Computed values

BeSrF<sub>4</sub> (No. 14); an estimate of Eu²⁺'s light (r²SCAN+U ΔSCF and a learned potential's force constants, scaled to measurement); predicted 5d → 4f emission energy E<sub>em</sub> of Eu²⁺: 3.17 eV
gamma-Ca<sub>2</sub>SiO<sub>4</sub> (No. 62); an estimate of Eu²⁺'s light (r²SCAN+U ΔSCF and a learned potential's force constants, scaled to measurement); predicted 5d → 4f emission energy E<sub>em</sub> of Eu²⁺: 1.35 eV